| Crystal | Space group | Case | experimental value | Functional | Result |
|---|---|---|---|---|---|
| SrCaNI | P6$_{3}$mc | - | - | DD-PBE0 | calculated E$_{gap}$ 3.28 eV |
| MgAl10O16 | R3m | +0.8% uniaxial strain along [1-100] | - | PBE0 | calculated lowest direct bandgap 7.431 eV |
| Fr$_{2}$NiH$_{4}$ | I4/mmm | - | - | hybrid DFT (HSE06) | elastic constant C$_{33}$ 26.08 GPa; elastic constant C$_{44}$ 4.89 GPa; VRH Poisson's ratio 0.314; v$_{L}$ (polycrystal) 1.969 km/s; shear sound speed (polycrystalline) 1.025 km/s; elastic Debye temperature θ$_{D}$ 117.3 K |
| Ag$_{2}$I$_{4}$BrCl | Pm | - | - | hybrid DFT (HSE06) | calculated E$_{gap}$ 2.36 eV |
| CO$_{2}$-III | - | - | CO2 (Pa-3): volume 14.82 Å³/atom (150 K, diffraction) | PET-MAD-S 1.6+D3(BJ) (machine-learned potential) | V/N 14.2 Å3/atom |
| Ge$_{2}$Sn$_{3}$ZnO$_{6}$ | P4mm | - | - | r2SCAN+rVV10 | V/N 15.7 Å3/atom |
| Ti$_{2}$Ir$_{4}$Ni$_{2}$B | I4/mmm | - | - | DFT (PBEsol) | mass density 14.39 g cm⁻³; mean distance to the closest neighbouring atom 2.151 Å; lattice parameter a 5.556 Å; lattice constant c 7.421 Å; first-shell ⟨d⟩ at the Ir site 2.034 Å |
| MnPt$_{3}$Ni$_{12}$ | P4/mmm | - | - | PET-OMat-S (machine-learned potential) | bulk modulus B$_{0}$ 194 GPa |
| GeSi$_{13}$ | Cm | +0.8% uniaxial strain along [010] | - | Tersoff (force field) | total energy per atom referenced to zero strain 0.556 meV atom⁻¹; applied uniaxial stress (σ > 0 for tension) 1.109 GPa |
| CoRu$_{5}$Sn$_{6}$ | C2/m | +2.4% biaxial strain in the (001) plane | - | DFT (LDA) | net magnetic moment μ 0.07 μB/atom |
| Ta$_{3}$NbSn$_{2}$O$_{12}$ | P1 | - | - | DFT (r2SCAN) | calculated lowest direct bandgap 2.163 eV |
| MgSb$_{2}$O$_{6}$ | P$\bar{3}$1m | - | MgSb2O6 (P42/mnm): optical gap 4.05 eV (the middle of three measurements from 3.86 to 4.3 eV, at an unstated temperature) | HSE12 | calculated E$_{gap}$ 4.78 eV |
| CsKLaBiTe$_{4}$ | P2/m | - | - | AM05 | ΔH$_{f}$ -1.00 eV per atom |
| SrMnSO$_{6}$ | P312 | - | - | hybrid DFT (HSE06) | calculated E$_{gap}$ 3.76 eV |
| Cu$_{2}$CdSnSe$_{4}$ | Pmm2 | - | - | DFT (r2SCAN) | distance from selenium to the furthest atom in its first coordination sphere 2.714 Å |
| SrAg$_{2}$Se$_{2}$ | C2/c | - | - | DFT (r2SCAN) | m$_{e}$* 0.20 m0 |
| MgYAg2 | P63/mmc | - | - | DFT (r2SCAN) | ΔH$_{f}$ -0.30 eV per atom |
| TaNbInB | P-3m1 | - | - | MGGAC | average DOS within approximately ±0.2 eV of the Fermi level 0.237 states/eV per atom |
| CdBe$_{2}$HgSe$_{4}$ | I$\bar{4}$2m | - | - | DFT (r2SCAN) | ΔH$_{f}$ -0.64 eV per atom |
| Ag$_{2}$SnGeSi$_{2}$P$_{6}$ | P1 | P1 order with 50% unlike pairs | - | DFT (PBEsol) | V/N 20.7 Å3/atom |
| anhydrous phase B (Mg$_{14}$Si$_{5}$O$_{24}$) | - | - | volume 9.72 Å³/atom (diffraction) | rigid-ion Morse (force field) | V/N 10.0 Å3/atom |
| Nb$_{3}$V$_{3}$Fe$_{2}$ | C2/m | - | - | PET-OMat-S (machine-learned potential) | elastic Debye temperature θ$_{D}$ 382.9 K |
| Li$_{2}$MgSiS$_{4}$ | I$\bar{4}$ | +2% biaxial strain in the (001) plane, other dimensions held | - | B1WC | calculated lowest direct bandgap 4.703 eV |
| TlI-type SnS | - | -2% biaxial strain in the (010) plane | unstrained SnS (orthorhombic distorted rocksalt): band gap 1.1 eV | DFT (PBEsol) | calculated E$_{gap}$ 0.00 eV |